| compound | space group | case | method | remark | result | expt. |
|---|---|---|---|---|---|---|
| alpha-BeH2 | Ibam | at 300 K | r2SCAN | - | lattice thermal conductivity κL 15 W m⁻¹ K⁻¹; monoisotopic lattice thermal conductivity 15 W m⁻¹ K⁻¹; lattice thermal conductivity at a grain size of 100 nm 11 W m⁻¹ K⁻¹; lattice thermal diffusivity 7.4 mm²/s; constant-volume volumetric heat capacity ρc_v 2.05 MJ/(m³ K); anharmonic linewidth/frequency (heat-capacity-weighted, %) 2.5 | - |
| Rb2LiCrI6 | C2/m, #12 | - | r2SCAN+U+rVV10 | - | specific heat cv at 298 K 0.245 J/g·K | - |
| TiRhAs | Pnma | - | r2SCAN | - | Rh–As nearest-neighbor distance 2.42 Å; Ti–As nearest-neighbor distance 2.64 Å | - |
| LiSb3O8 | P21/c, #14 | - | r2SCAN | - | static εr 11.3 | - |
| phosphoryl nitride | I212121, #24 | - | r2SCAN | - | elastic constant C11 135 GPa; elastic constant C12 -33.5 GPa; elastic constant C13 52.3 GPa; elastic constant C22 145 GPa; elastic constant C23 39.7 GPa; elastic constant C33 162 GPa | - |
| Ba2Ca2SbAsO | I4mm, #107 | T = 600 K | r2SCAN+rVV10 | - | median mean free path (MFP) of heat-conducting phonons 19 nm; median heat-carrier speed 2.3 km s⁻¹; median lifetime of heat-carrying phonons 7.7 ps | - |
| CdInSbTe | R3m | - | HSE06+SOC | - | intrinsic Seebeck coefficient along the a axis at 300 K -517 μV/K; intrinsic Seebeck coefficient along the a axis at 600 K -317 μV/K; intrinsic Seebeck coefficient along the a axis at 900 K -222 μV/K; Sc (undoped, 300 K) -866 μV/K; Sc (undoped, 600 K) -412 μV/K; Sc (undoped, 900 K) -260 μV/K | - |
| Ba2SrS3 | P-3m1, #164 | T = 300 K | r2SCAN+rVV10 | - | 50% quantile of the κL-weighted phonon frequency distribution for a 100 nm grain size 63 1/cm; 90% quantile of the κL-weighted phonon frequency distribution for a 100 nm grain size 132 1/cm | - |
| SrAg2SiSe4 | I222, #23 | - | r2SCAN+rVV10 | - | Si–Se nearest-neighbor distance 2.28 Å; Ag–Se nearest-neighbor distance 2.60 Å; Sr–Se nearest-neighbor distance 3.25 Å | - |
| YMgGa | P-62m | - | HSE06+SOC | - | intrinsic carrier density at 300 K 2.3e+20 per cm³; intrinsic carrier density at 600 K 2.6e+20 per cm³; intrinsic carrier density at 900 K 3.3e+20 per cm³ | - |
| zincblende carborundum | - | hole transport | r2SCAN+SOC | - | absolute Seebeck coefficient S(T = 900 K) at doping level N = 1e+18 cm⁻³ 764 μV/K; absolute Seebeck coefficient S(T = 900 K) at doping level N = 1e+19 cm⁻³ 566 μV/K; absolute Seebeck coefficient S(T = 900 K) at doping level N = 1e+20 cm⁻³ 368 μV/K; absolute Seebeck coefficient S(T = 900 K) at doping level N = 1e+21 cm⁻³ 178 μV/K | - |
| MnAsS4 | C2/m, #12 | T = 600 K | r2SCAN+rVV10 | metallic, and in good metals electrons carry most of the heat; the lattice part leaves out scattering by electrons, so may be too high | lattice thermal conductivity along the a axis within a single 100 nm grain 0.77 W m⁻¹ K⁻¹; κL ∥ b (within one 100 nm grain) 7.4 W m⁻¹ K⁻¹; single-grain lattice thermal conductivity κl (c axis, 100 nm grain) 7.3 W m⁻¹ K⁻¹ | - |
| Li3Ca2USe6 | C2/m, #12 | - | r2SCAN | - | U a-axis RMS displacement at 298 K 0.086 Å; rms displacement of U along the b axis at 298 K 0.087 Å; 298 K rms displacement ⟨u_c²⟩^(1/2) of uranium atoms 0.092 Å; Se a-axis RMS displacement at 298 K 0.106 Å; rms displacement of Se along the b axis at 298 K 0.107 Å; 298 K rms displacement ⟨u_c²⟩^(1/2) of selenium atoms 0.105 Å | - |
| TiV3O8 | P1, #1 | - | r2SCAN+U | - | phonon cutoff frequency 953 1/cm; zone-center wavenumber νLO of the highest longitudinal mode 946 1/cm; average phonon frequency 404 1/cm; ΘD from the first moment of the phonon DOS 774 K; largest phonon DOS gap 11 1/cm; zero-point energy 75.0 meV atom⁻¹ | - |
| Rb(HF)(H2PO4) | Pna21, #33 | - | r2SCAN | signs depend on the cell's orientation | d31 (SHG) 0.07 pm/V; d33 (SHG) -0.05 pm/V; d32 (SHG) -0.03 pm/V | - |
| Ag2PdPt3S8 | P2/m, #10 | - | r2SCAN | may be too low, without LO-TO splitting | phonon cutoff frequency 381 1/cm | - |
| MnTi(PO4)2 | P21/m | at 300 K | r2SCAN+U | - | lattice thermal conductivity κL 5.6 W m⁻¹ K⁻¹; monoisotopic lattice thermal conductivity 5.6 W m⁻¹ K⁻¹; lattice thermal conductivity at a grain size of 100 nm 3.8 W m⁻¹ K⁻¹; lattice thermal diffusivity 2.5 mm²/s; constant-volume volumetric heat capacity ρc_v 2.23 MJ/(m³ K); anharmonic linewidth/frequency (heat-capacity-weighted, %) 1.8 | - |
| dilead trioxide | P21/c, #14 | - | r2SCAN | - | static εr 26.0 | static permittivity = 15 (powder, 300 K, dielectric measurement) |
| NaCaIrH6 | F-43m, #216 | - | r2SCAN | - | calculated band gap 3.83 eV | - |
| yttrium orthoniobate | P2/c, #13 | - | r2SCAN | - | one-dimensional rms displacement of Y atoms at 298 K 0.063 Å; one-dimensional rms displacement of Nb atoms at 298 K 0.059 Å; one-dimensional rms displacement of O atoms at 298 K 0.078 Å | - |
| Zn3BeSe4 | P-43m | holes | r2SCAN+SOC | - | absolute Seebeck coefficient S(T = 300 K) at doping level N = 1e+18 cm⁻³ 521 μV/K; absolute Seebeck coefficient S(T = 300 K) at doping level N = 1e+19 cm⁻³ 325 μV/K; absolute Seebeck coefficient S(T = 300 K) at doping level N = 1e+20 cm⁻³ 148 μV/K; absolute Seebeck coefficient S(T = 300 K) at doping level N = 1e+21 cm⁻³ 50 μV/K | - |
| SrCa2WN4 | Pbca, #61 | - | r2SCAN | - | W a-axis RMS displacement at 298 K 0.067 Å; rms displacement of W along the b axis at 298 K 0.065 Å; 298 K rms displacement ⟨u_c²⟩^(1/2) of tungsten atoms 0.065 Å; N a-axis RMS displacement at 298 K 0.099 Å; rms displacement of N along the b axis at 298 K 0.100 Å; 298 K rms displacement ⟨u_c²⟩^(1/2) of nitrogen atoms 0.100 Å | - |
| rhenium nitride tetrachloride | I4, #79 | conduction-band electrons | r2SCAN+SOC | The undoped crystal's own electrons and holes change the coefficient by 10 μV/K or more up to 10¹⁹ per cm³ at 900 K, and the second set's often at heavier doping and lower temperature too. Those values hang on the gap, and on giving electrons and holes the same relaxation time. r2SCAN usually makes a gap too narrow. HSE06 gives these bands a gap of 1.87 eV | absolute Seebeck coefficient S(T = 300 K) at doping level N = 1e+18 cm⁻³ -594 μV/K; absolute Seebeck coefficient S(T = 300 K) at doping level N = 1e+19 cm⁻³ -396 μV/K; absolute Seebeck coefficient S(T = 300 K) at doping level N = 1e+20 cm⁻³ -206 μV/K; absolute Seebeck coefficient S(T = 300 K) at doping level N = 1e+21 cm⁻³ -68 μV/K | - |
| Ca3Si2O7 | Ima2 | - | r2SCAN | - | pressure coefficient of the highest-frequency mode 5.3 cm-1/GPa; γi of the highest-frequency mode 0.46; minimum mode Grüneisen parameter for frequencies at or above 50 cm-1 -1.9; bulk modulus 91 GPa | - |